| Formula | Symmetry | System | measured | Functional | Remark | top zone-centre optical mode [cm^-1] |
|---|---|---|---|---|---|---|
| ZnCd4Mg2Te7 | R3m, #160 | - | - | PET-MAD-S 1.6+D3(BJ) (machine-learned potential) | without LO-TO splitting | 291 |
| LiRh2In | Fm-3m | - | - | GAM | without LO-TO splitting | 401 |
| Ta2VN3 | R32, #155 | - | - | PET-MAD-S 1.6 (machine-learned potential) | without LO-TO splitting | 623 |
| InCu3 | I4/mmm, #139 | - | - | PBEsol | without LO-TO splitting | 215 |
| 2H-CuYO2 | - | - | - | LDA+U | without LO-TO splitting | 737 |
| GaAl3As2PSb | Pm | -1% biaxial strain in the (001) plane | - | HSE06 | without LO-TO splitting | 417 |
| ordered Ta0.5Nb0.5W | F-43m, #216 | - | - | PBEsol | without LO-TO splitting | 237 |
| AgH3N3C3O3Cl | R3m, #160 | - | - | PBEsol | without LO-TO splitting | 3157 |
| TiNbSe4 | P-3m1 | - | - | rev-vdW-DF2 | without LO-TO splitting | 314 |
| YCd2SbO6 | R3 | - | - | r2SCAN | without LO-TO splitting | 711 |
| Au4Ti | I4/m, #87 | +0.75% uniaxial strain along [100] | - | EAM (force field) | without LO-TO splitting | 188 |
| Pt3Ca2Si | R-3m, #166 | - | - | HISS | without LO-TO splitting | 266 |
| Mo2WTaS8 | P3m1, #156 | +0.5% biaxial strain in the (0001) plane | - | rVV10 | without LO-TO splitting | 432 |
| Zn2HgSeTe2 | Imm2, #44 | -0.5% uniaxial strain along [010] | - | HSE06 | without LO-TO splitting | 196 |
| Pd2In3 | P-3m1 | -2% uniaxial strain along [11-20] | - | PBEsol | doubtful: the k-mesh, or the interpolation on it, may be too coarse; without LO-TO splitting | 184 |
| RbAgS | P63/mmc | - | - | vdW-DF3-opt2 | without LO-TO splitting | 199 |
| ZrBiCuS4 | Imma, #74 | - | - | PET-OMat-S (machine-learned potential) | without LO-TO splitting | 323 |
| La3Au3SbP2H3 | R3 | - | - | PET-OMAD-S (machine-learned potential) | without LO-TO splitting | 1243 |
| Ti2HfS5Se | P3m1, #156 | - | - | rVV10 | without LO-TO splitting | 342 |
| AlGaS3 | Cc, #9 | +1.5% uniaxial strain along [001], other dimensions held | - | PBEsol | without LO-TO splitting | 490 |
| epsilon-InSe | P-6m2 | +1% uniaxial strain along [11-20] | unstrained InSe (P-6m2): highest zone-centre phonon 226 cm⁻¹ (Raman scattering) | HSE06+D3 | without LO-TO splitting | 228 |
| ZrRuTe | F-43m | - | - | WC | without LO-TO splitting | 214 |
| Li4ZrS4 | I-42m | - | - | HSE12s | without LO-TO splitting | 465 |
| CdNaKO2 | C2/m, #12 | on the lattice of RbNaCdO2 | - | HSE06 | without LO-TO splitting | 477 |